fcc Cu by WC → cell volume per atom 11.4 A^3/atom; vs expt.: volume = 11.58 Å³/atom (diffraction)
TiRuO4 (P-42_1m) by PBEsol → cell volume per atom 10.3 A^3/atom
ordered Ga0.5Al0.5P (P3m1) by PBEsol+D3(BJ) → cell volume per atom 19.8 A^3/atom
cubic RuO4, (111) biaxial strain, ε = -1.2% by rev-vdW-DF2 → cell volume per atom 15.0 A^3/atom